DFT results

trigonal magnesium carbonate in P321, ε_[0001] = +1%, uniaxial by HSE06 => theoretical band gap 6.90 eV
orthorhombic SrSbO₂Cl in Cmcm by r2SCAN => theoretical band gap 3.60 eV
trigonal BaBePH in P3m1 by HSE06 => theoretical band gap 2.05 eV
tetragonal MgCd₂Hg₂Se₅ in I4̄m2, -3.6% strain along [110], no Poisson relaxation by vdW-DF (remark: doubtful: the gap is so narrow that the bands may be crossed or inverted) => theoretical band gap 0.14 eV
ZnO in I4/m by HSE06 => theoretical band gap 2.81 eV; vs expt.: ZnO (phase not stated): band gap = 3.2 eV (probably optical gap)
tetragonal CuAl₃P₂Se₂ in P4̄m2 by HSE06 => theoretical band gap 1.92 eV
rhombohedral MgSc₂GeO₆ in R3, at the lattice parameters of MgSc₂SnO₆ by HISS => theoretical band gap 6.53 eV
monoclinic In₂Ga₂Se₃Te in Cm by HSE06+D3(BJ) => theoretical band gap 1.17 eV
ScCo3B in Pm-3m by HISS => theoretical band gap 0.00 eV
orthorhombic NbTaMo₄ in Cmmm by LDA => theoretical band gap 0.00 eV
L10 NiFe in P4/mmm, -3% uniaxial strain along [100] by PBEsol => theoretical band gap 0.00 eV
orthorhombic WAlO₄ in Cmmm, biaxial ε_∥ = +3.6%, (010) plane by LDA => theoretical band gap 0.00 eV
tetragonal Ga₂At₃ in I4₁/amd, ε_biax = +1.5% in the (110) plane, all other strains zero by HSE06 => theoretical band gap 0.00 eV
monoclinic In₂Ti₂O₇ in C2/m, biaxial ε_∥ = -1%, (001) plane by PBEsol+DMFT => theoretical band gap 4.68 eV
chalcopyrite copper gallium disulfide in I4̄2d by HSE06 => theoretical band gap 2.20 eV; vs expt.: band gap = 2.53 eV
monoclinic Y₂In₂Se₅S in Cm, ε_[001] = -1.5%, uniaxial by HSE06+D3(BJ) => theoretical band gap 1.35 eV
Sr4PbS5 in I4/mmm by PBEsol => theoretical band gap 1.31 eV
MnNiCu2 in I-4m2 by PBEsol => theoretical band gap 0.00 eV
tetragonal TaFePtPd in I4̄m2, biaxial ε_∥ = -2%, (001) plane by HSEsol => theoretical band gap 0.00 eV
monoclinic diantimony trioxide in P2₁/c, biaxial ε_∥ = -2.4%, (010) plane by GW (G0W0 from HSE06) => theoretical band gap 3.68 eV; vs expt.: unstrained Sb2O3 (Fd-3m): optical gap = 4.0 eV (roughly, for indirect transitions, at an unstated temperature, by optical measurements)
hexagonal TiCoGe in P6̄m2 by HSEsol => theoretical band gap 0.00 eV
tetragonal Al₂Te₅ in I4/m by r2SCANh => theoretical band gap 1.92 eV
monoclinic ZnBiS₂I in C2/m by PBEsol => theoretical band gap 1.57 eV
beta-trisilicon tetranitride, strained +2.25% in shear between [0001] and [11̄00] by HSE06 => theoretical band gap 5.79 eV; vs expt.: unstrained Si3N4 (amorphous): band gap = 5.0 eV (298 K)